Simulation summary

AsNb (I41md) by DFT (PBEsol) => E_form -0.74 eV/atom
InGaAsSb (R3m) by DFT (LDA) => E_form -0.09 eV/atom
orthorhombic PtSi (Pnma) by DFT (PBEsol) (remark: doubtful: it includes the strain energy of another functional's geometry) => E_form -0.72 eV/atom [experiment: formation enthalpy -120 kJ/mol (298.15 K)]
BaNiS2 (P4/nmm) by vdW-DF-cx (remark: doubtful: it includes the strain energy of another functional's geometry) => E_form -1.40 eV/atom
3R-Cl2Zr (R3m) by PET-OMat-S+D3(BJ) (machine-learned potential) => E_form -1.96 eV/atom [experiment: Cl2Zr (phase not stated): formation enthalpy -120 kcal/mol (single crystal, 298.15 K)]
HfO8SiSnTi (I-4m2) by DFT (r2SCAN) => E_form -2.79 eV/atom
S6Sb8Se5Te (Pm) by PBE+D3(BJ) => E_form -0.30 eV/atom
CGeSi2 (Pmn21) by DFT (PBE) => E_form 0.26 eV/atom
Zr2TiSi3O12 (P2) by MACE-MPA-0 (machine-learned potential) => E_form -3.09 eV/atom
AlB3N4 (Amm2) by DFT (PBEsol) => E_form -1.11 eV/atom
CoRu3 (Pm-3m) by DFT (r2SCAN) (remark: doubtful: it includes the strain energy of another functional's geometry) => E_form 0.23 eV/atom
zincblende GaP (F-43m) by DFT (PBEsol) => E_form -0.41 eV/atom [experiment: formation enthalpy -0.54 eV/atom (sphalerite, 298 K, from cell with black phosphorus, emf)]
LiTi2O4 (Imm2) by DFT (PBEsol) => E_form -2.90 eV/atom
VHfS4 (P2/m), sheet, 1 layer by r²SCAN+rVV10 (remark: doubtful: it includes the strain energy of another functional's geometry) => E_form -1.36 eV/atom
claudetite (As2O3) by PBE+D3 (remark: doubtful: it includes the strain energy of another functional's geometry) => E_form -1.22 eV/atom [experiment: formation enthalpy -312.8 kcal/mol for As4O6 (monoclinic, 298 K)]
GaAlP2 (P3m1) by MS2 (remark: doubtful: it includes the strain energy of another functional's geometry) => E_form -0.58 eV/atom